LDA gives tetragonal MgI₂ (space group P4₂/nmc, #137) a V/N of 38 Å³/atom. When MgI2 (P-3m1) is measured, the volume is 34.18 Å³/atom (150 K, diffraction).

PET-MAD-S 1.6 (machine-learned potential) gives rhombohedral Ga₂AsSb (space group R3m, #160) a V/N of 26 Å³/atom.

PBEsol predicts that In4NPSb2 (space group R3m) has a V/N of 27 Å³/atom.

rev-vdW-DF2 gives 2H-WSSe (space group P6₃mc, #186) a V/N of 19 Å³/atom.

PBE predicts that hexagonal NbTaC₂ (space group P-6m2, #187) (-1.2% biaxial strain in the (11-20) plane) has a V/N of 11 Å³/atom.

r2SCAN predicts that monoclinic Ta₂LuYO₈ (space group P2, #3) (-2.4% biaxial strain in the (010) plane) has a V/N of 12 Å³/atom.

PET-OMat-S (machine-learned potential) gives orthorhombic VGeSi (space group F222, #22) (+2.4% biaxial strain in the (010) plane) a V/N of 14 Å³/atom.

MACE-MPA-0 (machine-learned potential) predicts that tetragonal CaBGeN (space group P4/nmm, #129) has a V/N of 14 Å³/atom.

MACE-MPA-0 (machine-learned potential) predicts that HfTiZr2O8 (space group I-42m) has a V/N of 11 Å³/atom.

PBE gives monoclinic ZrHf₂SiO₈ (space group Cm, #8) a V/N of 13 Å³/atom.

SevenNet-0+D3(BJ) (machine-learned potential) gives CdHg4Se5 (space group I-4m2) a V/N of 29 Å³/atom.

GFN1-xTB (tight binding) gives Si2GeSn (space group P-6m2) (+2.4% biaxial strain in the (0001) plane) a V/N of 25 Å³/atom.

PBEsol predicts that tetragonal Al₂In (space group I4/mmm, #139) (at 12 GPa) has a V/N of 17 Å³/atom.

PBE+D3(BJ) predicts that rhombohedral Sb₂Te₃ (space group R-3m, #166) has a V/N of 31 Å³/atom. In the lab, it shows a volume of 31.97 Å³/atom (302 K, diffraction).

PBEsol predicts that monoclinic Pt₃FeB₄ (space group Pm, #6) has a V/N of 10 Å³/atom.

PBE gives trigonal HgCdSeTe (space group P3m1, #156) a V/N of 34 Å³/atom.

EAM (force field) predicts that hexagonal AlWTi (space group P-6m2, #187) (at 2.5 GPa) has a V/N of 18 Å³/atom.

r2SCAN predicts that orthorhombic NbMo₃C₃Si (space group Immm, #71) has a V/N of 12 Å³/atom.

PET-MAD-S 1.6+D3(BJ) (machine-learned potential) predicts that ScInN2 (space group C2/m) (+2% biaxial strain in the (001) plane) has a V/N of 12 Å³/atom.

PBE gives CdGeP₂ chalcopyrite a V/N of 23 Å³/atom. When it is measured, the volume is 22.15 Å³/atom (diffraction).

EAM (force field) predicts that rhombohedral Ni₂PdFe (space group R3m, #160) (-3% uniaxial strain along [0001]) has a V/N of 12 Å³/atom.

PBE predicts that Pb4Sn3S5Se2 (space group R3m) (-1% biaxial strain in the (0001) plane) has a V/N of 27 Å³/atom.

PBEsol predicts that L21 GaMnNi₂ (+1.5% uniaxial strain along [111]) has a V/N of 12 Å³/atom.

PET-OMat-S (machine-learned potential) gives Heusler AlRu₂Nb (at 3 GPa) a V/N of 15 Å³/atom. When AlRu2Nb (Fm-3m) at ambient pressure is measured, the volume is 14.43 Å³/atom (diffraction).

PBEsol predicts that tetragonal SnZnCo₂ (space group P4/mmm, #123) (spins alternating (001) planes) has a V/N of 13 Å³/atom.

PBE+D3(BJ) gives rhombohedral InSe (-1% uniaxial strain along [0001]) a V/N of 29 Å³/atom.

SevenNet-0 (machine-learned potential) predicts that tetragonal NbTaK₂S₆ (space group P4/mmm, #123) has a V/N of 23 Å³/atom.

PBEsol predicts that AlBNSb (space group R3m) has a V/N of 14 Å³/atom.

PET-OMAD-S (machine-learned potential) predicts that orthorhombic Mo₂TiSi₆ (space group C222, #21) has a V/N of 13 Å³/atom.

PBE+D3(BJ) predicts that trigonal ZrTe₂ (space group P-3m1, #164) has a V/N of 28 Å³/atom.

SevenNet-0 (machine-learned potential) gives NiZnInSn (space group P3m1) a V/N of 19 Å³/atom.

r2SCAN gives TaC (space group P63/mmc) (at 10 GPa) a V/N of 11 Å³/atom. As measured, TaC (Fm-3m) at ambient pressure has a volume of 11.04 Å³/atom (diffraction).